We ran DFT-PBEsol on tetragonal SrSnO3 (I4/mcm) (-3% biaxial strain in the (001) plane) (remark: doubtful) and found that its hole conductivity effective mass (directional harmonic mean) is 1.687 m0. We ran rev-vdW-DF2 on triclinic Sc2Si4O11 (P-1) (-0.8% uniaxial strain along [100]) and found that its strain energy per atom is 0.427 meV/atom and its σ (uniaxial, tension positive) is -0.996 GPa. We ran r²SCAN+D3(BJ) on rhombohedral indium telluride In3Te4 (R-3m) (+3% uniaxial strain along [0001]) and found that its density of states within about 0.2 eV of the Fermi energy is 0.189 states/eV per atom, its strain energy per atom is 2.482 meV/atom and its σ (uniaxial, tension positive) is 0.798 GPa. When orthorhombic Ni-Li compound Ni3Li (Pmm2) is calculated with PET-OMat-S (machine-learned potential), the lowest zone-center optical phonon frequency (negative if imaginary) is 125.7 1/cm. When tetragonal La-Cu-Zn-Sn compound La2Cu3ZnSn4 (P-4m2) (+0.75% biaxial strain in the (001) plane) is calculated with DFT-r2SCAN, the cell length a is 4.541 Å, the c-axis lattice parameter is 10.68 Å, the crystal density is 7.603 g/cm³, the mean nearest-neighbour (NN) spacing is 2.765 Å, the shortest Cu–neighbor distance in the first coordination shell is 2.534 Å and the longest Cu bond length in the first coordination shell is 2.680 Å. When AgGa (Pm-3m) is measured, the volume is 15.94 Å³/atom (diffraction). We ran DFT-PBEsol on cubic Ag-Ga compound AgGa (Pm-3m) and found that its volume per atom is 17 Å^3/atom. When trigonal calcium samarium palladium arsenide CaSmPd2As2 (P-3m1) is calculated with DFT-PBEsol, the formation energy is -1.0 eV/atom. We ran DFT-PBEsol on tetragonal sodium uranium oxide Na4UO5 (I4/m) and found that its hole conductivity effective mass (directional harmonic mean) is 3.047 m0. When tetragonal Sr6SiGeO2 (P4/mmm) is calculated with DFT-r2SCAN, the formation energy is -1.5 eV/atom. We ran DFT-HSE06 on tetragonal cesium indium fluoride Cs2InF5 (P4/mmm) (-0.75% biaxial strain in the (001) plane) and found that its computed E_gap is 7.0 eV. When triclinic ZnPb4S4Se (P1) is calculated with PET-OMat-S (machine-learned potential), the lowest zone-center optical phonon frequency (negative if imaginary) is 37.84 1/cm. We ran DFT-PBEsol on UWN4 (P4/mmm) (+1.5% biaxial strain in the (001) plane, other dimensions held) (remark: without LO-TO splitting) and found that its maximum zone-center phonon frequency (no LO-TO splitting) is 706 1/cm. When monoclinic NaAg2VS3Se (Cm) is calculated with DFT-HSE06, the formation energy is -0.7 eV/atom. We ran SCAN+rVV10 on Cs2GeClBr3 (Immm) (-1% biaxial strain in the (001) plane) and found that its computed smallest direct gap is 1.292 eV. We ran DFT-HSE06 on monoclinic potassium gallium arsenide K2Ga2As3 (P2_1/c) (+0.75% uniaxial strain along [100]) and found that its CBM effective mass is 0.18 m0. We ran DFT-PBEsol on tetragonal sodium lithium molybdenum oxide NaLi2MoO4 (I-4) and found that its magnetic moment per atom is 0.1 μB per atom. In experiments on C4H12Al2B12Cl12 (P21/c) at ambient pressure, the volume is 15.47 Å³/atom (100 K, diffraction). We ran r²SCAN+D3(BJ) on monoclinic C4H12Al2B12Cl12 (P2_1/c) (at 2 GPa) and found that its volume per atom is 13 Å^3/atom. When Ta6W5Nb (Immm) is calculated with DFT-r2SCAN, the B_0 is 244 GPa. When monoclinic Sr2BiSbO2Te3 (Cm) is calculated with DFT-HSE06, the cell length a is 14.34 Å, the b-axis lattice constant is 4.254 Å, the c-axis lattice parameter is 9.740 Å, the crystal density is 6.061 g/cm³, the mean nearest-neighbour (NN) spacing is 2.483 Å and the cell angle beta (conventional cell) is 121.9 deg. When BaMoSe3 (P63/mmc) (at 2 GPa) is calculated with MS1, the volume per atom is 25 Å^3/atom. When trigonal magnesium lutetium nickel phosphide MgLuNi2P2 (P-3m1) is calculated with DFT-PBEsol, the B_0 is 111 GPa. We ran rVV10 on triclinic C16H8F6O6S2 (P-1) (remark: doubtful) and found that its CBM effective mass is 2.81 m0. We ran DFT-PBEsol on rhombohedral Rb2ZrI3Br3 (R-3m) (at 3 GPa) and found that its volume per atom is 33 Å^3/atom. When cubic barium strontium oxide BaSr3O4 (Pm-3m) is calculated with DFT-HSE06, the computed E_gap is 3.9 eV. We ran DFT-HSE06 on trigonal Ti2MoS4Se2 (P3m1) and found that its computed E_gap is 0.0 eV. We ran BEEF-vdW on tetragonal Fe-Co-Ga compound Fe4CoGa5 (P4/mmm) (+2% biaxial strain in the (001) plane) and found that its density of states within about 0.2 eV of the Fermi energy is 0.976 states/eV per atom, its degree of spin polarisation around E_F is -67.87 % and its highest spin magnetic moment among all atomic sites is 0.851 Bohr magnetons. We ran PET-MAD-S 1.6+D3(BJ) (machine-learned potential) on tetragonal LiIn3P2Te2 (P-4m2) and found that its single-crystal elastic constant C44 is 20.19 GPa, its ν_VRH is 0.302, its v_L (polycrystal) is 3.729 km s⁻¹, its transverse acoustic velocity v_T in polycrystalline form is 1.987 km s⁻¹ and its Debye temperature from elastic constants is 216.5 K. We ran DFT-r2SCAN on tetragonal Ta-Nb-Mo compound Ta3NbMo2 (I4/mmm) (+1% biaxial strain in the (001) plane) and found that its density of states within about 0.4 eV of the Fermi energy is 0.982 states/eV per atom, its strain energy per atom is 3.386 meV/atom and its average of the two in-plane principal stresses (tension taken as positive) is 3.128 GPa. When rhombohedral AgTePSe (R3m) is calculated with DFT-HSE06 (remark: doubtful: it includes the strain energy of another functional's geometry), the formation energy is 0.1 eV/atom. When BF2 (P21/c) is measured, the volume is 14.07 Å³/atom (diffraction). We ran HSE06+D3 on monoclinic BF2 (P2_1/c) and found that its volume per atom is 14 Å^3/atom. We ran rVV10 on Ti2NbSnS8 (P2/m) (on the lattice of Hf2NbSnS8) and found that its computed E_gap is 0.0 eV. When SrCa3Cu4 (P3m1) (+2% uniaxial strain along [1-100], other dimensions held) is calculated with DFT-PBEsol, the computed E_gap is 0.0 eV.